Simulation summary

The neutral copper interstitial (Cuᵢ) in Ge1 O6 Si2 [C2] (supercell size: 54 atoms) was studied in PBEsol, where its computed widest gap near the Fermi level equals 1.907 eV and its computed gap between filled and empty levels equals 0.000 eV.

Within PBEsol, a neutral oxygen vacancy defect (VO) (site 2 of 6) in Mg5 O6 Zn1 [Cm] (supercell size: 36 atoms) is found to have a computed widest gap near the Fermi level of 1.382 eV and a computed gap between filled and empty levels of 1.382 eV.

ordered PbS₀.₅Se₀.₅ [Pm] was studied in PBEsol, where its computed widest gap near the Fermi level equals 0.366 eV and its computed gap between filled and empty levels equals 0.366 eV. As measured, PbS0.5Se0.5 (alloy, Fm-3m) has a band gap of 0.33 eV (300 K).

Within r²SCAN+D3(BJ), C1 Sn1 [P3m1] is found to have a computed widest gap near the Fermi level of 1.078 eV and a computed gap between filled and empty levels of 1.078 eV.

rhombohedral CsGeBr3 [R3m] was studied in PBEsol, where its computed widest gap near the Fermi level equals 0.568 eV and its computed gap between filled and empty levels equals 0.568 eV.

Within HSE06, a neutral sulfur vacancy defect (VS) (site 4 of 7) in ordered W₀.₅Mo₀.₅Se₀.₂₅S₁.₇₅ [Cm] (supercell size: 24 atoms) is found to have a computed widest gap near the Fermi level of 1.060 eV and a computed gap between filled and empty levels of 1.060 eV.

Si3GeO8 [C2] was studied in HSE06@PBE, where its computed widest gap near the Fermi level equals 6.401 eV and its computed gap between filled and empty levels equals 6.401 eV.

Within mBJ, ordered In₀.₄Ga₀.₆P [Cm] is found to have a computed widest gap near the Fermi level of 1.963 eV and a computed gap between filled and empty levels of 1.963 eV. Measurements on In0.4Ga0.6P (alloy, F-43m) find an optical gap of 1.85 eV (continuous film 3-3.5 nm thick on GaP(111), ion-implanted and annealed, light absorption edge extrapolation).

Neutral antisite scandium on the indium sublattice (ScIn) in In1 N3 Sc1 Y1 [P3m1] (supercell size: 24 atoms) was studied in HSE06, where its computed widest gap near the Fermi level equals 1.984 eV and its computed gap between filled and empty levels equals 1.984 eV.

ordered Hf₀.₇₅Zr₀.₂₅O₂ [Amm2] was studied in optB86b-vdW, where its computed widest gap near the Fermi level equals 4.427 eV and its computed gap between filled and empty levels equals 4.427 eV.

Within LDA, ordered Mg₀.₅Zn₀.₅Rh₂O₄ [F-43m] is found to have a computed widest gap near the Fermi level of 0.682 eV and a computed gap between filled and empty levels of 0.682 eV.

Within PBEsol0, Al2 La1 O6 Y1 [R32] is found to have a computed widest gap near the Fermi level of 6.901 eV and a computed gap between filled and empty levels of 6.901 eV.

Within HSE06, β-ZrNI is found to have a computed widest gap near the Fermi level of 1.558 eV and a computed gap between filled and empty levels of 1.558 eV.

A neutral oxygen vacancy defect (VO) (next to 4 Mg and 2 Zn) in ordered Mg₀.₈Zn₀.₂O [C2/m] (supercell size: 30 atoms) was studied in PBEsol, where its computed widest gap near the Fermi level equals 2.804 eV and its computed gap between filled and empty levels equals 2.804 eV.

A nitrogen-for-carbon substitution (NC) (site 3 of 3) in moissanite-6H (SiC) (1 out of 24) was studied in r2SCAN, where its computed widest gap near the Fermi level equals 1.656 eV and its computed gap between filled and empty levels equals 0.000 eV. When undoped SiC (6H, P63mc) is measured, the band gap is 3.0 eV (300 K).

Hf substituting for Y (site 3 of 3) in Y3ScO6 [R3] (1 in 9) was studied in HSE06, where its computed widest gap near the Fermi level equals 5.454 eV, its computed gap between filled and empty levels equals 0.311 eV, its net spin moment of the cell equals 1 μB and its largest spin moment on one atom equals 0.224 μB.

Neutral antisite hafnium on the cadmium sublattice (HfCd) in Cd1 Hf1 O3 [R32] (supercell size: 30 atoms) was studied in HSE06@PBE, where its computed widest gap near the Fermi level equals 2.343 eV and its computed gap between filled and empty levels equals 0.776 eV.

Within HSE06, SiGe [P3m1] is found to have a computed widest gap near the Fermi level of 1.161 eV and a computed gap between filled and empty levels of 1.161 eV. Measurements on Si0.5Ge0.5 (alloy, amorphous) find an optical gap of 1.43 eV (film, hydrogenated a-Si,Ge:H, about 50 at.% Ge, magnetron sputtered, Tauc plot).

Within HSE06, vacancy-ordered double perovskite Cs₂PtCl₆ is found to have a computed widest gap near the Fermi level of 3.478 eV and a computed gap between filled and empty levels of 3.478 eV. In the lab, it shows an optical gap of 2.16 eV (powder).

A chlorine-for-sulfur substitution (ClS) (site 2 of 3) in ordered W₀.₅Mo₀.₅S₁.₅Se₀.₅ [P3m1] (8.33% Cl doping) was studied in GFN1-xTB (tight binding), where its computed widest gap near the Fermi level equals 1.045 eV and its computed gap between filled and empty levels equals 0.000 eV.

Within PBEsol, a neutral aluminum vacancy defect (VAl) (site 1 of 2) in Al2 As3 Ga1 [P3m1] (supercell size: 24 atoms) is found to have a computed widest gap near the Fermi level of 0.747 eV and a computed gap between filled and empty levels of 0.000 eV.

Within WC, a fluorine-for-oxygen substitution (FO) in anatase-type ZrO₂ [I4₁/amd] (25% F doping) is found to have a computed widest gap near the Fermi level of 2.834 eV and a computed gap between filled and empty levels of 0.000 eV. In experiments on undoped ZrO2 (phase not stated), the band gap is 5.8 eV.

Br substituting for S (site 5 of 5) in Zn6S5Se [P3m1] (1 in 20) was studied in r2SCAN, where its computed widest gap near the Fermi level equals 2.040 eV and its computed gap between filled and empty levels equals 0.000 eV.

Na6CdCl8 [Fm-3m] was studied in HSE06, where its computed widest gap near the Fermi level equals 5.508 eV and its computed gap between filled and empty levels equals 5.508 eV.